Relaxed structures from a DFT study of interstitial Pd in ZnS (F-43m)

They can include metastable forms and reference structures, such as a clean host or a free molecule. Learned potentials proposed many of the starting structures, and made any amorphous part.

A periodic cell (PdS27Zn27, charge +4), relaxed in HSE06:
55
Lattice="-8.0852 0 8.0852 0 8.0852 8.0852 -8.0852 8.0852 0" pbc="T T T"
Zn -2.646 2.658 0.041
Zn -5.45 5.453 0.068
Zn -2.623 0.031 2.626
Zn -0.014 2.646 2.64
Zn -8.042 5.463 2.632
Zn -5.378 2.701 2.725
Zn -2.712 5.38 2.723
S -4.041 4.032 4.044
S -6.724 6.734 4.041
S -9.433 9.431 4.047
Zn -8.087 8.081 5.329
Zn -8.077 2.652 5.445
Zn -2.71 2.702 5.366
Zn -5.374 5.378 5.365
Zn -5.465 0.032 5.463
Zn -0.044 5.464 5.456
Zn -10.609 5.58 5.589
Zn -5.588 10.616 5.608
S -6.732 4.048 6.719
S -4.046 6.732 6.716
S -12.119 9.43 6.727
S -9.43 12.1 6.73
S -9.336 6.815 6.837
S -6.823 9.316 6.831
Zn -5.439 2.659 8.045
Zn -2.637 5.452 8.019
Zn -8.085 5.314 8.089
Zn -10.846 8.08 8.085
Zn -5.32 8.081 8.09
Zn -8.085 10.812 8.087
Zn -8.088 16.167 8.087
S -6.83 6.817 9.34
S -9.343 9.316 9.347
S -14.829 9.428 9.408
S -6.737 12.101 9.445
S -9.429 14.812 9.414
S -9.438 4.048 9.457
S -12.126 6.733 9.458
S -4.05 9.434 9.451
S -12.116 12.117 9.555
Zn -5.562 5.574 10.587
Zn -10.586 10.614 10.565
Zn -13.532 8.093 10.728
Zn -8.083 8.081 10.849
S -9.444 6.734 12.135
S -6.738 9.432 12.132
S -12.125 9.583 12.131
S -14.677 12.114 12.144
Pd -12.127 12.115 12.132
S -9.582 12.116 12.117
S -12.123 14.66 12.131
Zn -10.727 8.095 13.529
S -12.135 12.113 14.705
S -9.424 9.429 14.849
S -14.828 14.815 14.848

A periodic cell (PdS27Zn27, charge +2, net moment 2 μB), relaxed in HSE06 with forces of up to 0.15 eV/Å left:
55
Lattice="-8.0852 0 8.0852 0 8.0852 8.0852 -8.0852 8.0852 0" pbc="T T T"
Zn -2.653 2.675 0.046
Zn -0.114 0.131 0.1
Zn -5.378 5.366 0.155
Zn -2.598 0.131 2.586
Zn -0.078 2.649 2.619
Zn -5.384 2.707 2.71
Zn -8.067 5.382 2.718
Zn -2.715 5.379 2.716
Zn -5.389 8.066 2.724
S -6.736 6.722 4.048
S -4.05 4.032 4.056
S -9.418 9.432 4.073
Zn -5.394 0.191 5.391
Zn -8.075 2.707 5.398
Zn -2.713 2.706 5.39
Zn -10.633 5.366 5.408
Zn -5.391 5.39 5.396
Zn -0.182 5.38 5.397
Zn -8.06 8.065 5.397
Zn -2.716 8.072 5.397
Zn -5.372 10.667 5.415
S -6.73 4.029 6.736
S -4.041 6.725 6.742
S -9.413 6.742 6.755
S -12.104 9.425 6.765
S -6.747 9.415 6.754
S -9.448 12.088 6.767
Zn -5.393 2.705 8.071
Zn -8.069 5.38 8.067
Zn -2.713 5.386 8.071
Zn -10.767 8.067 8.105
Zn -5.388 8.071 8.067
Zn -8.085 10.755 8.103
S -9.434 4.066 9.433
S -6.755 6.746 9.418
S -14.798 9.432 9.449
S -9.434 9.414 9.437
S -4.065 9.438 9.418
S -12.102 12.088 9.421
S -9.433 14.793 9.437
S -12.114 6.741 9.46
S -6.755 12.095 9.456
Zn -5.386 5.382 10.599
Zn -8.098 8.078 10.773
Zn -10.769 10.754 10.786
S -9.452 6.744 12.116
S -12.117 9.415 12.125
S -6.76 9.433 12.109
S -14.834 12.085 12.121
S -9.416 12.096 12.115
S -12.036 14.817 12.07
Pd -13.558 13.665 13.394
S -9.451 9.44 14.804
S -12.107 12.108 14.85
S -14.881 14.814 14.92

A periodic cell (PdS27Zn27, charge +2), relaxed in DD-RSH-CAM:
55
Lattice="-8.0852 0 8.0852 0 8.0852 8.0852 -8.0852 8.0852 0" pbc="T T T"
Zn -2.635 0.235 2.637
Zn -5.442 7.866 2.646
Zn -5.408 2.751 2.683
Zn -2.675 5.333 2.68
S -4.041 4.037 4.044
S -6.81 6.622 4.064
S -9.354 9.543 4.062
Zn -8.088 8.082 5.333
Zn -5.452 0.234 5.449
Zn -2.68 2.749 5.407
Zn -5.41 5.33 5.409
Zn -10.762 5.778 5.417
Zn -2.639 7.862 5.448
Zn -5.42 10.402 5.427
S -6.768 4.001 6.766
S -4.061 6.618 6.811
S -9.375 6.809 6.8
S -6.791 9.341 6.798
S -12.11 9.542 6.816
S -9.403 12.15 6.767
Zn -8.085 0.006 8.088
Zn -8.087 5.356 8.087
Zn -10.843 8.082 8.087
Zn -5.327 8.082 8.09
Zn -8.084 10.794 8.088
Zn -13.517 10.798 8.184
Zn -10.733 13.467 8.172
S -9.403 4 9.411
S -12.11 6.62 9.365
S -6.797 6.81 9.374
S -9.377 9.343 9.38
S -4.061 9.546 9.36
S -6.767 12.154 9.409
S -14.788 9.358 9.466
S -9.463 14.888 9.462
S -12.11 12.118 9.675
Zn -16.065 10.798 10.743
Zn -8.174 13.472 10.735
Zn -5.409 5.772 10.75
Zn -8.085 8.081 10.843
Zn -10.752 10.4 10.75
S -9.357 6.618 12.115
S -12.125 9.104 12.136
S -6.818 9.544 12.112
S -14.575 12.118 12.148
Pd -12.128 12.128 12.131
S -9.681 12.123 12.113
S -12.131 15.155 12.125
Zn -8.193 10.801 13.514
Zn -16.078 13.467 13.526
S -12.142 12.122 14.585
S -9.464 9.36 14.795
S -14.793 14.89 14.798
Zn -10.74 10.8 16.073
Zn -13.523 13.469 16.086

A periodic cell (PdS27Zn27, charge +1, net moment 1 μB), relaxed in DD-RSH-CAM:
55
Lattice="-8.0852 0 8.0852 0 8.0852 8.0852 -8.0852 8.0852 0" pbc="T T T"
Zn -8.085 8.086 0.003
Zn -2.658 0.126 2.66
Zn -5.4 2.725 2.69
Zn -2.685 5.362 2.689
Zn -5.424 7.965 2.665
S -4.042 4.038 4.045
S -6.775 6.672 4.052
S -9.394 9.49 4.052
Zn -8.085 8.085 5.343
Zn -5.429 0.125 5.427
Zn -2.687 2.724 5.4
Zn -5.4 5.361 5.4
Zn -2.659 7.963 5.428
Zn -10.727 5.645 5.451
Zn -5.446 10.537 5.453
S -6.751 4.017 6.751
S -4.049 6.67 6.776
S -9.375 6.8 6.799
S -6.787 9.361 6.792
S -12.12 9.488 6.776
S -9.418 12.139 6.751
Zn -8.086 5.351 8.087
Zn -10.832 8.085 8.088
Zn -5.338 8.085 8.087
Zn -13.494 10.794 8.137
Zn -8.085 10.807 8.088
Zn -10.759 13.461 8.135
S -9.419 4.016 9.426
S -12.121 6.672 9.401
S -6.796 6.802 9.375
S -14.806 9.394 9.449
S -9.382 9.361 9.385
S -4.05 9.491 9.399
S -6.752 12.142 9.424
S -9.448 14.85 9.448
S -12.125 12.123 9.527
Zn -5.447 5.64 10.72
Zn -10.726 10.537 10.722
Zn -8.087 8.084 10.833
Zn -16.114 10.794 10.765
Zn -8.138 13.463 10.762
S -9.393 6.67 12.126
S -12.125 9.235 12.133
S -6.777 9.49 12.124
S -14.724 12.123 12.134
Pd -12.128 12.133 12.13
S -9.532 12.125 12.127
S -12.13 15.015 12.127
Zn -8.143 10.796 13.494
Zn -16.116 13.461 13.499
S -12.129 12.125 14.734
S -9.447 9.395 14.812
S -14.807 14.85 14.812
Zn -10.762 10.796 16.121
Zn -13.496 13.463 16.125

A periodic cell (PdS27Zn27), relaxed in DD-RSH-CAM with forces of up to 0.14 eV/Å left:
55
Lattice="-8.0852 0 8.0852 0 8.0852 8.0852 -8.0852 8.0852 0" pbc="T T T"
Zn -0.015 0.014 0.019
Zn -2.604 2.6 0.064
Zn -2.633 0.028 2.64
Zn -0.05 2.609 2.621
Zn -8.07 5.378 2.693
Zn -5.376 8.071 2.696
S -4.032 4.03 4.031
S -6.729 6.725 4.039
S -9.426 9.413 4.048
Zn -5.378 0.031 5.378
Zn -8.077 2.7 5.382
Zn -10.75 5.386 5.39
Zn -5.378 5.382 5.381
Zn -8.073 8.074 5.387
Zn -2.693 8.071 5.378
Zn -5.379 10.731 5.391
Zn -10.77 10.782 5.384
S -6.73 4.038 6.73
S -9.417 6.735 6.737
S -4.038 6.728 6.733
S -12.114 9.438 6.74
S -6.733 9.417 6.736
S -9.421 12.118 6.735
Zn -5.383 2.7 8.078
Zn -13.453 5.379 8.091
Zn -8.079 5.385 8.079
Zn -2.69 5.382 8.072
Zn -10.772 8.084 8.076
Zn -5.385 8.077 8.078
Zn -8.076 10.777 8.078
S -9.423 4.037 9.434
S -12.114 6.738 9.43
S -6.738 6.737 9.418
S -14.797 9.405 9.418
S -9.429 9.43 9.424
S -4.041 9.412 9.434
S -12.116 12.121 9.425
S -6.731 12.12 9.423
S -9.415 14.795 9.42
Zn -5.39 5.387 10.749
Zn -10.774 5.391 10.775
Zn -8.078 8.088 10.767
Zn -10.774 10.779 10.773
Zn -5.385 10.78 10.77
S -14.933 12.062 12.014
S -9.426 6.741 12.113
S -12.116 9.42 12.12
S -6.74 9.436 12.116
S -9.427 12.121 12.119
S -12.073 14.904 12.063
Pd -13.382 13.253 13.421
Zn -8.093 5.381 13.455
S -9.41 9.403 14.799
S -14.85 14.87 14.847
S -12.003 12.044 14.949

A periodic cell (PdS27Zn27, charge +4), relaxed in DD-RSH-CAM:
55
Lattice="-8.0852 0 8.0852 0 8.0852 8.0852 -8.0852 8.0852 0" pbc="T T T"
Zn -0.001 0.004 0.001
Zn -2.644 2.652 0.033
Zn -5.457 5.457 0.057
Zn -2.633 0.031 2.635
Zn -0.018 2.651 2.647
Zn -8.048 5.455 2.632
Zn -5.444 8.084 2.643
Zn -5.371 2.701 2.724
Zn -2.712 5.378 2.722
S -4.042 4.037 4.046
S -6.725 6.729 4.039
S -9.432 9.432 4.05
Zn -8.084 8.076 5.33
Zn -8.073 2.654 5.441
Zn -2.713 2.701 5.365
Zn -5.373 5.379 5.368
Zn -2.646 8.089 5.442
Zn -5.455 0.034 5.456
Zn -0.038 5.454 5.454
Zn -10.593 5.59 5.593
Zn -5.593 10.594 5.605
S -6.727 4.046 6.72
S -4.042 6.729 6.72
S -12.116 9.434 6.733
S -9.438 12.102 6.728
S -9.325 6.824 6.849
S -6.831 9.313 6.84
Zn -2.631 5.456 8.034
Zn -5.444 2.65 8.052
Zn -8.084 5.306 8.088
Zn -10.846 8.077 8.088
Zn -5.32 8.077 8.088
Zn -8.085 10.819 8.088
S -6.843 6.826 9.328
S -9.334 9.313 9.339
S -14.833 9.431 9.42
S -4.051 9.434 9.443
S -6.731 12.102 9.448
S -9.425 14.825 9.422
S -9.443 4.046 9.455
S -12.126 6.728 9.455
S -12.115 12.118 9.588
Zn -5.578 5.589 10.582
Zn -10.579 10.593 10.569
Zn -8.085 8.077 10.849
S -9.446 6.729 12.136
S -6.738 9.435 12.128
S -12.129 9.6 12.128
S -14.649 12.118 12.143
Pd -12.126 12.122 12.131
S -9.606 12.121 12.117
S -12.126 14.651 12.133
S -12.14 12.121 14.672
S -9.424 9.43 14.84
S -14.831 14.824 14.838

A periodic cell (PdS27Zn27, charge +2, net moment 2 μB), relaxed in DD-RSH-CAM with forces of up to 0.11 eV/Å left:
55
Lattice="-8.0852 0 8.0852 0 8.0852 8.0852 -8.0852 8.0852 0" pbc="T T T"
Zn -0.111 0.129 0.096
Zn -2.646 2.669 0.053
Zn -5.381 5.367 0.167
Zn -2.602 0.129 2.588
Zn -0.078 2.651 2.619
Zn -5.386 2.705 2.711
Zn -8.068 5.383 2.717
Zn -2.717 5.38 2.716
Zn -5.392 8.068 2.725
S -6.736 6.722 4.049
S -4.049 4.031 4.056
S -9.418 9.435 4.073
Zn -5.394 0.194 5.391
Zn -8.074 2.706 5.397
Zn -2.714 2.702 5.392
Zn -10.621 5.367 5.406
Zn -5.39 5.388 5.396
Zn -0.199 5.38 5.4
Zn -8.059 8.067 5.394
Zn -2.72 8.074 5.398
Zn -5.371 10.671 5.416
S -6.73 4.029 6.736
S -4.041 6.724 6.743
S -9.41 6.748 6.754
S -12.102 9.422 6.766
S -6.747 9.421 6.751
S -9.451 12.083 6.77
Zn -5.392 2.701 8.07
Zn -8.069 5.381 8.065
Zn -2.711 5.384 8.072
Zn -10.766 8.065 8.106
Zn -5.387 8.073 8.064
Zn -8.086 10.752 8.104
S -9.433 4.072 9.435
S -6.756 6.751 9.412
S -14.797 9.435 9.449
S -9.434 9.412 9.437
S -4.068 9.439 9.419
S -12.099 12.083 9.418
S -9.433 14.793 9.437
S -12.116 6.747 9.463
S -6.758 12.093 9.457
Zn -5.384 5.382 10.582
Zn -8.099 8.075 10.772
Zn -10.768 10.751 10.785
S -9.458 6.75 12.115
S -12.12 9.421 12.125
S -6.763 9.432 12.107
S -14.837 12.107 12.117
S -9.415 12.094 12.111
S -12.051 14.814 12.073
Pd -13.54 13.632 13.411
S -9.45 9.441 14.801
S -12.094 12.112 14.864
S -14.878 14.812 14.904

A periodic cell (PdS27Zn27), relaxed in HSE06 with forces of up to 0.18 eV/Å left:
55
Lattice="-8.0852 0 8.0852 0 8.0852 8.0852 -8.0852 8.0852 0" pbc="T T T"
Zn -2.718 0.012 2.711
Zn -0.014 2.693 2.708
Zn -2.699 5.391 2.704
Zn -5.396 8.077 2.709
S -4.052 4.037 4.042
S -6.746 6.721 4.044
S -9.441 9.423 4.051
Zn -2.709 2.69 5.386
Zn -10.802 5.398 5.446
Zn -5.398 5.384 5.389
Zn -0.01 5.38 5.39
Zn -8.091 8.079 5.386
Zn -2.711 8.078 5.391
Zn -5.395 10.776 5.391
Zn -5.478 0.069 5.489
Zn -8.03 2.624 5.476
S -9.435 6.736 6.747
S -4.056 6.728 6.74
S -6.748 9.424 6.737
S -9.436 12.106 6.732
S -6.744 4.045 6.757
S -12.12 9.426 6.763
Zn -8.07 0.025 8.072
Zn -5.451 2.641 8.054
Zn -8.101 5.391 8.1
Zn -2.702 5.379 8.061
Zn -10.786 8.07 8.103
Zn -5.397 8.086 8.083
Zn -8.087 10.778 8.087
Zn -2.708 10.775 8.096
Zn -5.396 13.466 8.095
S -12.192 12.069 9.347
S -9.445 4.031 9.443
S -12.142 6.723 9.447
S -6.741 6.733 9.43
S -9.433 9.421 9.428
S -4.055 9.427 9.436
S -6.735 12.113 9.437
S -9.408 14.857 9.387
S -14.835 9.418 9.455
Zn -5.423 5.396 10.796
Zn -8.095 8.075 10.777
Zn -10.778 10.757 10.783
Zn -5.4 10.77 10.788
Zn -8.082 13.456 10.786
Pd -10.873 13.413 10.995
S -9.437 6.734 12.141
S -12.133 9.427 12.131
S -6.756 9.416 12.131
S -14.83 12.115 12.136
S -9.323 12.024 12.206
S -12.247 14.957 12.208
S -9.452 9.411 14.839
S -12.14 12.113 14.835
S -14.847 14.799 14.846

A periodic cell (PdS27Zn27), relaxed in DD-RSH-CAM with forces of up to 0.17 eV/Å left:
55
Lattice="-8.0852 0 8.0852 0 8.0852 8.0852 -8.0852 8.0852 0" pbc="T T T"
Zn -0.019 0.028 0.01
Zn -2.631 2.639 0.026
Zn -5.38 5.386 0.013
Zn -2.608 0.061 2.597
Zn -0.051 2.619 2.604
Zn -8.072 5.382 2.691
S -4.031 4.026 4.037
S -6.728 6.724 4.042
S -9.419 9.419 4.044
Zn -5.366 0.014 5.373
Zn -8.072 2.699 5.377
Zn -10.753 5.408 5.369
Zn -5.379 5.383 5.378
Zn -0.004 5.375 5.377
Zn -8.074 8.081 5.383
Zn -10.77 10.775 5.382
Zn -5.397 10.763 5.376
S -6.728 4.035 6.734
S -9.421 6.734 6.738
S -4.038 6.724 6.733
S -12.112 9.423 6.739
S -6.737 9.424 6.737
S -9.42 12.107 6.737
Zn -5.375 2.697 8.071
Zn -8.076 5.389 8.075
Zn -2.69 5.378 8.065
Zn -10.771 8.084 8.085
Zn -5.386 8.081 8.069
Zn -8.082 10.772 8.088
S -9.432 4.035 9.422
S -12.115 6.73 9.437
S -6.733 6.733 9.423
S -14.795 9.407 9.413
S -9.429 9.421 9.443
S -4.042 9.428 9.415
S -12.112 12.114 9.426
S -6.73 12.112 9.432
S -9.408 14.788 9.407
Zn -5.371 5.396 10.737
Zn -10.772 5.387 10.777
Zn -13.464 8.077 10.779
Zn -8.076 8.082 10.778
Zn -10.778 10.782 10.783
Zn -5.382 10.775 10.774
S -14.927 12.04 12.028
S -12.028 14.941 12.037
S -9.425 6.728 12.125
S -12.123 9.42 12.126
S -6.73 9.424 12.125
S -9.423 12.121 12.124
Pd -13.396 13.404 13.317
Zn -10.78 8.075 13.461
S -9.419 9.414 14.8
S -12.051 12.065 14.904
S -14.853 14.864 14.865

A periodic cell (PdS27Zn27, charge +1, atomic moments summing to 0.9 μB), relaxed in r2SCAN:
55
Lattice="-8.0852 0 8.0852 0 8.0852 8.0852 -8.0852 8.0852 0" pbc="T T T"
Zn -2.649 2.654 0.135
Zn -5.431 5.431 0.126
Zn -5.401 2.691 2.723
Zn -2.684 5.405 2.726
S -4.044 4.044 4.039
S -6.755 6.75 4.02
S -9.417 9.417 4.027
Zn -2.687 2.695 5.359
Zn -5.401 5.407 5.357
Zn -8.086 8.088 5.362
Zn -10.743 5.448 5.635
Zn -5.425 10.745 5.642
S -6.774 4.046 6.669
S -4.046 6.771 6.674
S -12.121 9.399 6.672
S -9.393 12.122 6.674
S -9.388 6.779 6.801
S -6.778 9.389 6.79
Zn -5.436 2.658 7.957
Zn -2.657 5.432 7.963
Zn -8.084 0.003 8.086
Zn -8.084 5.343 8.081
Zn -10.832 8.092 8.083
Zn -5.341 8.092 8.079
Zn -8.085 10.831 8.082
S -12.144 12.13 9.209
S -6.786 6.785 9.36
S -14.813 9.446 9.401
S -9.386 9.383 9.367
S -9.447 14.813 9.398
S -9.394 4.05 9.493
S -12.119 6.769 9.49
S -4.05 9.393 9.493
S -6.776 12.12 9.492
Zn -5.44 5.448 10.536
Zn -10.737 10.74 10.527
Zn -13.499 8.135 10.783
Zn -8.085 8.09 10.803
Zn -16.125 10.762 10.789
Zn -8.14 13.503 10.786
Zn -10.757 16.13 10.787
S -9.415 6.751 12.144
S -6.751 9.418 12.142
S -12.127 9.502 12.122
S -14.745 12.123 12.124
Pd -12.127 12.133 12.123
S -9.51 12.124 12.126
S -12.129 14.755 12.123
Zn -10.754 8.138 13.467
Zn -8.133 10.759 13.465
Zn -16.12 13.506 13.466
Zn -13.501 16.131 13.468
S -9.441 9.443 14.857
S -14.808 14.811 14.856
S -12.109 12.129 15.049
